GGA-PBEsol predicts that the (100) surface plane of Sr2RuNbO6 (I4/m) (thickness t = 11.1 Å) has a γ_surf of 1.40 J/m².

GGA-PBEsol predicts that the (010) surface plane of karrooite (magnesium dititanate) (Cmcm) (thickness t = 9.8 Å) (remark: doubtful: it includes the strain energy of another functional's geometry) has a γ_surf of 1.23 J/m².

optB88-vdW gives the (001) surface plane of CrB-type calcium monosilicide (Cmcm) (thickness t = 11.7 Å) (remark: doubtful: it includes the strain energy of another functional's geometry) a γ_surf of 0.93 J/m².

GGA-PBEsol gives the (100) surface plane of BAlN2 (Pmn21) (thickness t = 9.9 Å) an average nearest-neighbor distance of 1.612 angstrom, a separation of the film's two opposite outermost atomic planes of 8.847 angstrom and a minimum nearest-neighbour distance of 1.429 angstrom.

GGA-PBE gives Sr_Sc in Sc2InAlN4 (C2/m) (1 in every 8 substituted) a substitution energy of 4.72 eV.

SCAN gives Mg16O15N (Im-3m) a largest on-site spin moment of 0.488 Bohr magnetons.

GGA-PBEsol gives the (010) surface plane of ordered Sn0.25Ge0.75Te (Cm) (thickness t = 4.2 Å) a γ_surf of 0.28 J/m².

r²SCAN gives GeBi2Te4 (I-4m2) an E_form of -0.06 eV/atom. When GeBi2Te4 (R-3m) is measured, the formation enthalpy is -149.8 kJ/mol (powder, 298 K, EMF of concentration cells).

PET-OMAD-S+D3(BJ) (machine-learned potential) predicts that a freestanding sheet of HfSn2S5Se (Cm) (2-layer stack) has a cleavage energy of 0.55 J/m².

GGA-PBEsol gives V_Co[0] in Ta2CoNiSi2 (R3m) (24-atom host supercell) an average outward movement of the atoms coordinating the defect site of -0.135 angstrom and a largest displacement magnitude among host-lattice atoms of 0.412 angstrom.

EAM (force field) gives theta-Al2Cu (I4/mcm) an atomic volume of 14.7 A^3/atom. Measurements on Al2Cu (I4/mcm) find a volume of 14.96 Å³/atom (diffraction).

GGA-PBE gives B20 CoSi (P213) (remark: doubtful: it includes the strain energy of another functional's geometry) an E_form of -0.61 eV/atom. In the lab, it shows a formation enthalpy of -100 kJ/mol (298 K).

GGA-PBE gives a neutral Ge vacancy (site 3 of 3) in SnGe3Si2N8 (Pm) (28-atom cell) (remark: doubtful) a largest on-site spin moment of 0.354 Bohr magnetons.

GGA-PBEsol predicts that Ta3SbO8F4 (Fmmm) has a density of 6.032 g/cm3, an average nearest-neighbor distance of 1.938 angstrom, a length of lattice vector a of 7.870 angstrom, a lattice parameter b of 7.911 angstrom, a c of 15.36 angstrom and a mean bond length at the Ta site for 6-fold coordination of 1.953 angstrom.

r²SCAN predicts that Rb2O (rubidium(I) oxide) (R-3m) (remark: doubtful: it includes the strain energy of another functional's geometry) has an E_form of -1.04 eV/atom. When Rb2O (Fm-3m) is measured, the formation enthalpy is -78.9 kcal/mol, or -1.14 eV/atom (marked doubtful in source).

GGA-PBE predicts that V_Rh[0] in LiRhAl2 (I4/mmm) (biaxially strained by +2% in the (001) plane, cell of 32 atoms) has a density of states within about 0.4 eV of the Fermi energy of 0.367 states/eV per atom.

AM05 predicts that TaNb (Cmme) has a density of states within about 0.2 eV of the Fermi energy of 1.375 states/eV per atom and a mean Fermi speed of 4.624 10⁵ m/s.

GGA-PBE gives the (0001) surface plane of 4H-germanium (P63/mmc) (6.7 Å slab, dangling bonds saturated with H) a calculated E_g^dir of 0.602 eV.

GGA-PBE gives the (010) surface plane of BiVN2F2 (Cmmm) (thickness t = 3.8 Å) a total magnetic moment per atom of 0.17 μB/atom.

LDA predicts that CuAu-ordered Ga2PAs (P-4m2) has a calculated maximum gap around the Fermi energy of 1.059 eV and a calculated E_gap (HOMO-LUMO) of 1.059 eV. Experimentally, Ga2PAs (alloy, F-43m) has a band gap of 2.0 eV (300 K).

RPBE predicts that the (010) surface plane of baddeleyite-type hafnium(IV) oxide (thickness t = 10.3 Å) has a calculated E_g of 2.15 eV. In experiments on bulk HfO2 (monoclinic, P21/c), the band gap is 5.8 eV.

GGA-PBEsol predicts that the (001) surface of rock-salt TiC (Fm-3m) (8.6 Å film) has a γ_surf of 1.89 J/m². Experimentally, TiC (Fm-3m) has a mean surface energy of 1.19 J/m² (face).

r2SCAN+D3(BJ) predicts that a freestanding sheet of ordered InSe0.75S0.25 (C2/m) (1 monolayer) (remark: doubtful) has an ionization potential of 6.35 eV.

HSE06@PBE predicts that the (11-20) surface of CuPt-ordered GaAlAs2 (R3m) (6.0 Å film) has a calculated E_g^dir of 1.009 eV.

PET-OMat-S+D3(BJ) (machine-learned potential) gives ordered In0.5Ga0.5Se (P63mc) an E_form of -0.50 eV/atom.

r2SCAN+D3(BJ)-ATM gives Ge_Si[0] in Sn2GeSiO8 (P2) (vs. pure elements, 48 atoms/cell) a formation enthalpy of 3.02 eV.

GGA-PBE predicts that the (010) surface plane of orthorhombic nickel monogermanide (Pnma) (thickness t = 7.0 Å) has a WF of 4.56 eV.

GGA-PBE predicts that Zn substituting for Tl in MgTlH3 (Pm-3m) (1 in 8) (remark: doubtful) has a relative change in volume per atom of -2.135 %.

r²SCAN predicts that Sr2ZrSnO6 (Fm-3m) has an atomic volume of 13.8 A^3/atom.

r²SCAN predicts that a sheet of Mg2H2O3 (P-3m1) (3 layers) has an electron affinity (EA) of 0.53 eV.

GGA-PBE predicts that ordered Sn0.5Si0.5O2 (P21/c) has a length of lattice vector a of 5.332 angstrom, a lattice parameter b of 4.599 angstrom, a c of 5.347 angstrom, a density of 5.754 g/cm3, an average nearest-neighbor distance of 1.833 angstrom and an angle β between the conventional lattice vectors a and c of 111.9 degrees.

GGA-PBE gives the (110) surface plane of NbRu2Al (P4/mmm) (thickness t = 8.7 Å) a density of states within about 0.2 eV of the Fermi energy of 0.515 states/eV per atom.